First-principles data

AuAl₄Si (P4/mmm) was studied in DFT-r2SCAN (remark: doubtful; without LO-TO splitting), where its highest zone-center phonon frequency equals 399 cm⁻¹.
AuNiIn (F4̄3m) (keeping the AuAgIn lattice) was studied in LDA+SOC, where its net magnetic moment equals 0.0 μB per atom.
LiGeP (R3m) was studied in DFT-r2SCAN, where its mean electron effective mass equals 0.28 electron masses.
NaYIn₂Cl₆ (R3) was studied in DFT (LDA), where its formation energy equals -1.8 eV per atom.
silicon(IV) selenide (Ibam) (external pressure of 2 GPa) was studied in HSE06+D3, where its longest distance from Se to its first shell of neighbours equals 2.265 Å and its change in volume equals -14.25 %.
YHfInAl (P4mm) was studied in DFT-PBEsol, where its volume equals 21 Å³ per atom.
Within optB88-vdW, MgCdHg2S4 (Pm) is found to have a hole mass (harmonic mean over directions) of 0.268 m_e.
Within DFT-PBEsol, Ge₄MgSSe₄ (R3m) (remark: doubtful) is found to have a hole mass (harmonic mean over directions) of 0.685 m_e.
Within DFT-r2SCAN, MnGaAl (P42/mmc) is found to have a net magnetic moment of 0.7 μB per atom.
Within DFT-PBEsol, AlGaV₂O₈ (C2/m) is found to have a lowest optical phonon at the zone centre (negative if imaginary) of 169.3 cm⁻¹.
Ga₅P₄Sb (R3m) was studied in DFT-HSE06, where its volume equals 22 Å³ per atom.
Within DFT-HSE06, TiPTe (Immm) (remark: without LO-TO splitting) is found to have a highest zone-center phonon frequency of 349 cm⁻¹.
Within DFT-HSE06, InPO4 (I41/amd) is found to have a theoretical smallest direct gap of 5.171 eV and a hole mass (harmonic mean over directions) of 2.752 m_e.
Sc₂InN₃ (Immm) (external pressure of 5 GPa) was studied in DFT-PBEsol (remark: without LO-TO splitting), where its highest zone-center phonon frequency equals 565 cm⁻¹.
hexagonal vanadium diboride was studied in BEEF-vdW, where its volume equals 8 Å³ per atom. In the lab, VB2 (P6/mmm) shows a volume of 7.93 Å³/atom (295 K, diffraction).
Within rVV10, Mo₂Ni (I4/mcm) (keeping the Ta₂Ni lattice) is found to have a density of states within about 0.2 eV of the Fermi level of 1.242 states/eV per atom.
Within DFT-PBEsol, Ti₃CoIr₂Al₆ (Cmmm) (remark: doubtful: it relaxed to a cell whose proportions differ from the given one's by over 8%) is found to have a volume of 14 Å³ per atom.
Within DFT-PBEsol, Hg₃ZnSeTe₃ (Cm) (remark: without LO-TO splitting) is found to have a highest zone-center phonon frequency of 187 cm⁻¹.
BaPdAgCd (R3m) was studied in MACE-MPA-0 (machine-learned potential), where its formation energy equals -0.4 eV per atom.
CsKO₂Cl (Cm) (keeping the CsRbO₂Cl lattice) was studied in HSEsol+SOC, where its theoretical band gap equals 0.0 eV.
Within DFT-HSE06, GaBiTeSe (Cm) (remark: doubtful: it includes the strain energy of another functional's geometry) is found to have an energy of mixing from GaBiTe2 and GaBiSe2 in the R-3m structure of -3.338 meV/atom.
MnFe5P (P4/mmm) was studied in DFT-PBEsol (remark: doubtful), where its lowest optical phonon at the zone centre (negative if imaginary) equals 165.6 cm⁻¹.
Within MACE-MPA-0+D3(BJ) (machine-learned potential), Rh₄As₄Se₃S (Cm) is found to have a transverse speed of sound in a polycrystal of 3.134 km/s and an elastic Debye temperature of 399.0 K.
Within DFT-PBEsol, Rh₃Al (Pm3̄m) is found to have a formation energy of -0.4 eV per atom.